Simulation summary

According to SevenNet-l3i5 (machine-learned potential), Sr3Fe2O5 (Immm) (at 4 GPa) (remark: without LO-TO splitting) has a top optical phonon of 484 cm-1.
According to DFT-PBEsol, SnZn4Se5 (I-4) has a bulk modulus of 56 GPa.
According to DFT-HSE06, ScAlN2 (P-4m2) (+2% biaxial strain in the (001) plane, other dimensions held) has a calculated smallest direct gap of 4.143 eV.
According to DFT-PBEsol, Y2AuZn (Pm, monoclinic) has a density of states within about 0.2 eV of the Fermi level of 0.783 states/eV per atom, a mean Fermi velocity of 2.742 10⁵ m/s, a shear modulus (Hill average) of 25.68 GPa, a Young's modulus (Hill average) of 69.05 GPa, a Drude plasma energy (mean over directions) of 3.001 eV and a resistivity times mean free path, ρλ (mean over directions) of 19.33 10⁻¹⁶ Ω m².
At the DFT-r2SCAN level, zinc-blende boron phosphide (F-43m, cubic) (uniaxial [110] strain of +2%, laterally clamped) (remark: without LO-TO splitting) shows a top optical phonon of 814 cm-1. As measured, unstrained BP (zinc blende, F-43m) has a highest zone-centre phonon of 794 cm⁻¹ (300 K, Raman scattering).
According to PET-OMat-S (machine-learned potential), In3GaNAs3 (P3m1, trigonal) has a bulk modulus of 58 GPa.
At the HISS+SOC level, Cu2HfSe3 (C2/m, monoclinic) shows a calculated band gap of 1.51 eV.
According to DFT-HSE06, CrAsS4 (C2/m, monoclinic) has a net moment of 0.47 μB/atom.